We ran DFT (PBEsol) on the (010) surface plane of HfTiNbN₃ (Imm2) (6.5 Å thin film) and found that its vacuum work function is 2.7 eV.

When the (001) surface plane of C49 hafnium disilicide (3.6 Å thin film) is calculated with DFT (r2SCAN), the near-Fermi-level density of states (DOS, window half-width ≈ 0.2 eV) is 0.579 states/eV per atom.

When the (001) surface plane of cobalt (Fm-3m) (3.5 Å thin film) is calculated with PW91, the vacuum work function is 4.6 eV. When Co (fcc, Fm-3m) is measured, the work function is 5 eV.

When In₄GaSb₄As (Imm2) is calculated with DFT (PBEsol), the V/N is 32 Å³ per atom.

We ran PBE+D3(BJ) on a two-dimensional crystal of NbSSe (R3m) (thickness of 3 layers) and found that its average distance from each atom to its closest neighbor is 2.506 Å, its thickness between the outermost atoms is 15.36 Å and its avg. interlayer spacing is 6.057 Å.

When substitutional Zr on the Hf site (ZrHf) (site 4 of 5) in Hf₅NbCN₅ (P3m1) (1 out of 15) is calculated with SevenNet-l3i5 (machine-learned potential), the energy of substitution is 0.1 eV.

We ran DFT (PBE) on the (100) surface plane of orthorhombic copper diselenide (12.4 Å thin film) and found that its near-Fermi-level density of states (DOS, window half-width ≈ 0.2 eV) is 0.478 states/eV per atom.

We ran GFN1-xTB (tight binding) on substitutional Bi on the Mo site (BiMo) (next to 4 S and 2 Se) in a sheet of MoSSe (dopant: Bi, 25%) and found that its calculated energy separation between the highest filled and lowest empty states is 0.000 eV.

When a neutral H interstitial in FeNbS4 (P-6m2) (24-atom cell, from the pure elements) is calculated with vdW-DF-cx (remark: doubtful: it includes the strain energy of another functional's geometry), the formation energy is 1.2 eV.

When ordered In₀.₅Ga₀.₅Te (I222) is calculated with PBE0 (remark: doubtful: it includes the strain energy of another functional's geometry), the ΔE_mix vs. I4/mcm InTe and I4/mcm GaTe is 7.471 meV atom⁻¹.

When HfTiGe₂Si₂ (F222) is calculated with MACE-MPA-0 (machine-learned potential), the V/N is 16 Å³ per atom.

We ran DFT (PBE) on a neutral missing Si atom (VSi) (next to 3 Co and 1 Ni) in Co₃NiSi₈ (Cmmm) (24-atom supercell, referenced to the pure elements) (remark: doubtful: it includes the strain energy of another functional's geometry) and found that its formation energy is 2.3 eV.

We ran DFT (PBEsol) on Al2InGaP4 (P-42m) and found that its crystallographic density D_x is 3.499 g/cm³, its average distance from each atom to its closest neighbor is 2.392 Å, its a-axis lattice constant is 5.571 Å, its unit-cell parameter c is 5.542 Å, its average distance from In to its 4 nearest neighbors is 2.510 Å and its average distance from Al to its 4 nearest neighbors is 2.377 Å.

When a neutral interstitial Li atom (Liᵢ) in bismuth tellurochloride (P6₃mc) (24-atom supercell, -1% in-plane biaxial strain, (0001)-oriented in the ordered crystal's frame) is calculated with r2SCAN+rVV10, the calculated largest energy gap near the Fermi level is 1.494 eV and the calculated energy separation between the highest filled and lowest empty states is 0.000 eV. Measurements on undoped BiTeCl (polar hexagonal layered, P63mc) find a band gap of 0.7 eV (optical spectroscopy).

We ran DFT (PBE) on a neutral interstitial B atom (Bᵢ) in δ-molybdenum mononitride (P6₃mc) (supercell of 32 atoms, under molybdenum-rich conditions) and found that its formation energy is 3.7 eV.

When a (110)-oriented film of gold (ca. 13 Å thick, outermost gold exchanged for palladium) is calculated with DFT (PBE) (remark: doubtful), the near-Fermi-level density of states (DOS, window half-width ≈ 0.2 eV) is 0.429 states/eV per atom.